Calculated properties

When Lu5Ge3 (P63/mcm) is measured, a = 8.24, c = 6.17 Å (hexagonal). According to r2SCANh, hexagonal Lu₅Ge₃ (lutetium germanide) (P6₃/mcm, hexagonal) has a lattice parameter along the a axis of 8.255 Å and a lattice parameter c of 6.199 Å. According to DFT-PBE, trigonal ZrSeS (P3m1, trigonal) has a lattice parameter along the a axis of 3.741 Å and a lattice parameter c of 6.880 Å. When YbIn3 (Pm-3m) is measured, a = 4.616 Å (diffraction). At the DFT (LDA) level, YbIn3 (Pm-3m) shows a lattice parameter along the a axis of 4.490 Å. When GdIn3 (Pm-3m) is measured, a = 4.606 Å (powder, 297 K, X-ray diffraction). At the DFT-PBE level, GdIn3 (Pm-3m) shows a lattice parameter along the a axis of 4.675 Å. As measured, GeS2 (P21/c) has a = 6.695, b = 16.037, c = 11.423 Å (monoclinic layered, single crystal, 300 K, single-crystal X-ray diffraction, on the paper's own axes). At the r2SCANh level, β-GeS2 (P21/c) shows a lattice parameter along the a axis of 6.775 Å, a b of 16.276 Å, a lattice parameter c of 12.177 Å and a beta of 90.95 °. As measured, OsP2 (Pnnm) has a = 5.084, b = 5.874, c = 2.904 Å (120 K, diffraction, on the paper's own axes). According to vdW-DF2, marcasite-type OsP2 (Pnnm) has a lattice parameter along the a axis of 5.228 Å, a b of 6.076 Å and a lattice parameter c of 3.071 Å. As measured, BaTiO3 (P4mm) has a = 3.992, c = 4.036 Å (tetragonal perovskite, 298 K). At the SCAN level, tetragonal barium titanate shows a lattice parameter along the a axis of 3.966 Å and a lattice parameter c of 4.118 Å. Experimentally, CdSnAs2 (I-42d) has a = 6.092 Å (chalcopyrite, X-ray diffraction). According to BEEF-vdW, chalcopyrite cadmium tin arsenide (I4̄2d, tetragonal) has a lattice parameter along the a axis of 6.269 Å and a lattice parameter c of 12.268 Å.